Calculated properties

formula	space group	system	lab value	functional	remark	result
monoclinic ordered LaIn$_{0.5}$Ga$_{0.5}$O$_{3}$	P2$_{1}$/c	-	-	B3PW91	-	calculated bandgap 5.21 eV
tetragonal intermetallic Y$_{3}$Pd$_{12}$Bi	P4/mmm	neutral Y interstitial (Y$_\text{i}$), 32-atom cell, from the pure elements	-	DFT-r2SCAN	doubtful	E$_{f}$ 4.28 eV
LaScPd2	P4/mmm	(110) surface, 11.9 Å film	-	DFT-HSE06	-	calculated bandgap 0.00 eV
Tl2HfSe3	P21/m	(010) surface, 4.0 Å film	-	DFT-HSE06	-	ionisation energy 5.94 eV
rhombohedral magnesium bismuth oxide (MgBiO$_{3}$)	R$\bar{3}$	(11$\bar{2}$0)-oriented surface, 8.4 Å film	-	DFT-r2SCAN	-	calculated smallest valence-to-conduction band gap at the same k-point 1.394 eV
orthorhombic intermetallic Pd$_{2}$Cu$_{3}$Ga$_{8}$	Cmmm	(010)-oriented surface, 18.4 Å film	-	DFT-r2SCAN	doubtful	electron work function 4.41 eV
Ti2Mo3Si3	Ibam	(100) surface, 9.6 Å film	-	vdW-DF3-opt1	-	density of states N(E) averaged over approximately E$_{F}$ ± 0.2 eV 0.960 states/eV per atom
tetragonal ordered YZn$_{2}$Ga$_{0.5}$Al$_{1.5}$	P$\bar{4}$m2	neutral Y vacancy (V$_\text{Y}$), 30-atom cell	-	DFT-r2SCAN	-	average nearest-neighbor outward relaxation at the defect site 0.002 Å; greatest distance moved by any host atom 0.147 Å
orthorhombic ordered YSc$_{0.5}$In$_{0.5}$N$_{2}$	Pmm2	-	-	DFT-HSE06	-	V/N 13.3 A^3/atom
ZrMo2B4	Immm	(010) surface, 8.2 Å film	-	r2SCAN+D3(BJ)-ATM	-	density of states N(E) averaged over approximately E$_{F}$ ± 0.2 eV 0.435 states/eV per atom
orthorhombic ordered Sr$_{0.5}$Ca$_{0.5}$ZrO$_{3}$	Pmn2$_{1}$	-	-	DFT (LDA)	doubtful: it includes the strain energy of another functional's geometry	E$_{mix}$ (ref. SrZrO$_{3}$ and CaZrO$_{3}$, both Pnma) 7.544 meV/atom
Cs2ScCl5	P4/mmm	Hf substituting for Sc, 1 in 4	-	vdW-DF2	doubtful: it includes the strain energy of another functional's geometry	substitutional energy 2.35 eV
monoclinic ordered W$_{0.5}$Mo$_{0.5}$S$_{1.5}$Te$_{0.5}$	Pm	free-standing 2D crystal, 2 layers	-	r2SCAN+D3(BJ)	-	calculated bandgap 1.29 eV
KSmS2	R-3m	-	-	DFT-HSE06	-	net spin moment 1.25 Bohr magnetons per atom
Bi3SbS3Te3	Cm	As substituting for S (next to 3 Bi), 1 in 9	-	DFT (LDA)	doubtful	substitutional energy 1.06 eV
chalcopyrite CdSnSb$_{2}$	-	(110)-oriented surface, 4.6 Å film	-	DFT (LDA)	-	ionisation energy 5.02 eV
SnGeSb4Te8	Pm	neutral Te-on-Sb antisite (site 2 of 4), 28-atom cell, from the pure elements	-	r2SCAN+D3(BJ)	-	E$_{f}$ 0.91 eV
CsCl-type rhodium aluminide	-	Bi substituting for Al, 1 in every 16 substituted	-	optB88-vdW	doubtful: it includes the strain energy of another functional's geometry	substitutional energy 4.86 eV
tetragonal intermetallic TiCu$_{8}$	I4/mmm	(100)-oriented surface, 7.7 Å film	-	DFT-PBEsol	-	E$_{surf}$ 1.81 J/m2
monoclinic ruthenium bismuth oxide (RuBiO$_{4}$)	P2$_{1}$/c	-	-	DFT-PBEsol	-	V/N 12.3 A^3/atom
hexagonal Mn$_{4}$GaC$_{2}$As	P$\bar{6}$m2	-	-	DFT-HSE06	doubtful: it includes the strain energy of another functional's geometry	formation energy from the elements 0.31 eV atom⁻¹
monoclinic platinum gallium sulfide (PtGaS)	P2$_{1}$	-	-	DFT (LDA)	doubtful: it includes the strain energy of another functional's geometry	formation energy from the elements -0.60 eV atom⁻¹
zinc-blende GaN	F-43m	-	GaN (P63mc): volume = 11.52 Å³/atom (diffraction)	DFT-PBEsol	-	V/N 11.4 A^3/atom
triclinic ordered Sn$_{0.5}$Ge$_{0.5}$Se$_{0.125}$Te$_{0.875}$	P1	-	-	DFT-r2SCAN	-	unit-cell edge length a 4.307 Å; unit-cell parameter b 7.501 Å; lattice constant c 15.24 Å